chalcopyrite BeSiAs2 [I-42d] was studied in DFT-HSE06, where its volume per atom equals 18.9 A^3/atom.
CaGaTiN3 [Cc] was studied in DFT-r2SCAN, where its volume per atom equals 13.5 A^3/atom.
Li8NiPd3Si4 [P-43m] was studied in DFT-r2SCAN, where its volume per atom equals 12.5 A^3/atom.
cubic perovskite BaFeO3 was studied in DFT-r2SCAN, where its volume per atom equals 12.2 A^3/atom. As measured, BaFeO3 (R3m) has a volume of 13.08 Å³/atom (293 K, diffraction).
Within r2SCAN+rVV10, SrGe5(P2Se6)3 [Pc] is found to have a volume per atom of 25.6 A^3/atom.
Within DFT-r2SCAN, Tl2In4GeSe8 [P21] is found to have a volume per atom of 29.9 A^3/atom.
Zr2TiN4 [Pnma] was studied in DFT-r2SCAN, where its volume per atom equals 11.6 A^3/atom.
Within r2SCAN+rVV10, BiSbTe3 [P21/m] is found to have a volume per atom of 34.0 A^3/atom.
SF4 (sulfur tetrafluoride) [Fdd2] was studied in HSE06+D3, where its volume per atom equals 16.6 A^3/atom.
Within DFT-r2SCAN, Co2Fe4TeSe5 [P-6m2] is found to have a volume per atom of 17.5 A^3/atom.
Na2Hf3S6 [C2/m] was studied in DFT-r2SCAN, where its volume per atom equals 21.1 A^3/atom.
Sc4MgRu5 [P4/mmm] was studied in DFT-r2SCAN, where its volume per atom equals 16.0 A^3/atom.
Within vdW-DF3-opt2, NbS4 [P-1] (no spin) is found to have a volume per atom of 20.9 A^3/atom.
Ru4RhPdAg6Zn3Ge2Si [P4mm] was studied in DFT-PBEsol, where its volume per atom equals 14.4 A^3/atom.
Within DFT-r2SCAN, Sc2GeSiO2 [P-4m2] is found to have a volume per atom of 15.3 A^3/atom.
Within r2SCAN+rVV10, CaAu2Si2 [I4/mmm] is found to have a volume per atom of 18.7 A^3/atom. Measurements on it find a volume of 18.70 Å³/atom (diffraction).
LiSrBi [Pnma] was studied in optB88-vdW, where its volume per atom equals 28.7 A^3/atom.
In3VO4 [P63] was studied in r2SCAN+U, where its volume per atom equals 20.1 A^3/atom.
Sc4ON3 [Pm-3m] was studied in DFT-r2SCAN, where its volume per atom equals 11.2 A^3/atom.
Within DFT-r2SCAN, Cs2AuPO4 [C2/m] is found to have a volume per atom of 25.2 A^3/atom.
Within DFT-r2SCAN, NaBi2TaO6 [Pa-3] is found to have a volume per atom of 15.8 A^3/atom.
Within DFT-r2SCAN, KGaAl6 [R-3m] is found to have a volume per atom of 23.4 A^3/atom.
Within DFT-r2SCAN, BaSr2TiO5 [P4/ncc] is found to have a volume per atom of 15.9 A^3/atom.
MgZr2N3 [Pnma] was studied in DFT-r2SCAN, where its volume per atom equals 11.6 A^3/atom.
CsGa5Sb6 [P42/nnm] was studied in r2SCAN+rVV10, where its volume per atom equals 31.4 A^3/atom.
Within r2SCAN+rVV10, Tl3VO4 (thallium(I) orthovanadate) [Imm2] is found to have a volume per atom of 18.9 A^3/atom.
Ti3Ru2OsP3 [Cm] was studied in r2SCAN+rVV10, where its volume per atom equals 13.6 A^3/atom.
Within DFT-r2SCAN, WRh2 [P21/m] is found to have a volume per atom of 14.2 A^3/atom.
Al3AsS3 [Cm] was studied in DFT-r2SCAN, where its volume per atom equals 22.5 A^3/atom.
RbCoMnO4 [P21/m] was studied in r2SCAN+U, where its volume per atom equals 13.2 A^3/atom.
Within DFT-r2SCAN, InB3O6 [R-3] is found to have a volume per atom of 11.4 A^3/atom.
Within DFT-r2SCAN, Cs3WO3N [P212121] is found to have a volume per atom of 24.9 A^3/atom.